DFT results

In the lab, Ga1 In1 P2 (alloy, F-43m) shows a band gap of 1.9 eV (295 K). Ga1 In1 P2 in P3m1 was studied in LAK, where its theoretical smallest direct gap equals 1.498 eV.
Within HSE06@PBE, the (11-20) face of Cd1 Mg1 S1 Se1 in P3m1 (4.2 Å slab) is found to have a theoretical smallest direct gap of 3.708 eV.
Within AM05, Mo1 S6 W2 in Cm is found to have a theoretical smallest direct gap of 1.504 eV.
Within HSE06@PBE, a sheet of MgPb3I8 in P2/m (2 layers) is found to have a theoretical smallest direct gap of 3.221 eV.